Computed values

RhNi4Al5 (space group P3m1), at 2 GPa
functional: r2SCAN+rVV10
calculated band gap: 0.0 eV

BaHfAs2O8 (space group #164)
functional: HSE06 hybrid DFT
calculated band gap: 5.8 eV

In2BiSe (space group #74)
functional: GGA-PBEsol
calculated band gap: 0.0 eV

Fe3Ni (space group #10), +2% strain along the [100] axis, no transverse cell relaxation
functional: PBEsol+DMFT
calculated band gap: 0.0 eV

Ca2ScTaO6 (space group #123)
functional: HSE03
calculated band gap: 3.0 eV

Zn4S3Te (space group R3m), at 6 GPa
functional: GGA-PBEsol
calculated band gap: 0.3 eV

Pd2PtHg2O8 (space group #12)
functional: HSE12
calculated band gap: 2.6 eV

C18H24N2O4 (space group #2), under 2 GPa pressure
functional: GLLB-SC
calculated band gap: 1.7 eV

Na3Ag3As2 (space group R-3m)
functional: AM05
calculated band gap: 0.3 eV

Rh5Pt (space group #123)
functional: HSE06 hybrid DFT
calculated band gap: 0.0 eV

TiTa2SnSe8 (space group P2/m)
functional: HSE06 hybrid DFT
calculated band gap: 0.0 eV

AuZn5Ga4 (space group #166)
functional: GGA-PBEsol
calculated band gap: 0.0 eV

Ge3S5Te (space group #156), fixed Hf3S5Te cell
functional: HSE06 hybrid DFT
calculated band gap: 0.0 eV

MnO (space group Cm)
functional: HSE06 hybrid DFT
calculated band gap: 1.9 eV
experiment: MnO (Fm-3m): band gap 3.6 eV

CO2 (space group #60), under 4.5 GPa pressure
functional: evGW0@r2SCAN
calculated band gap: 10.9 eV

CrNbF6 (space group #123), NSP calculation
functional: LAK
calculated band gap: 0.0 eV

Mn5Ga2Ge (space group #119), under biaxial strain of -2% in the (001) plane
functional: HSE06 hybrid DFT
remark: not the ground state
calculated band gap: 0.0 eV

ordered PtSe0.125S0.875 (space group #1)
functional: GFN1-xTB (tight binding)
calculated band gap: 0.2 eV

Ga2Al4Sb5P (space group P3m1)
functional: r2SCAN meta-GGA
calculated band gap: 0.3 eV

HgCr2O4 (space group I41/amd), -1% biaxial strain in the (100) plane
functional: HSE06 hybrid DFT
calculated band gap: 2.8 eV

SrGaSiH (space group #156), (10-10) plane strained biaxially by +2.4%, remaining dimensions unchanged
functional: rev-vdW-DF2
calculated band gap: 0.4 eV

Rb3SbF6 (space group #146), under biaxial strain of +2% in the (0001) plane
functional: HSE06 hybrid DFT
calculated band gap: 5.8 eV

Cu6Hf2TaAs6 (space group #162), (11-20) plane strained biaxially by +3%, remaining dimensions unchanged
functional: GGA-PBEsol
calculated band gap: 0.0 eV

ZrTeS2 (space group #6), under biaxial strain of +2% in the (001) plane
functional: r2SCAN+D3(BJ)
calculated band gap: 0.4 eV

LaAlHfO5 (space group #15)
functional: AM05
calculated band gap: 3.7 eV

USb2 (space group Pa-3)
functional: HSE06 hybrid DFT
calculated band gap: 0.0 eV
experiment: USb2 (P4/nmm): band gap 0 eV (a metal, no gap)

C6H10Cl4N4Pt (space group #2), under 6 GPa pressure
functional: M05
calculated band gap: 5.2 eV

CdHg2S2Se (space group #160)
functional: HSE12s
calculated band gap: 0.7 eV

Al3PO7 (space group #160)
functional: HSE06 hybrid DFT
calculated band gap: 7.5 eV

CoPdAu2In (space group #156), under uniaxial strain of -2% in the [0001] direction
functional: HISS
calculated band gap: 0.0 eV

NbVCl6 (space group #225)
functional: SCAN
calculated band gap: 0.0 eV

HfNb2Mo (space group #71)
functional: r2SCAN meta-GGA
calculated band gap: 0.0 eV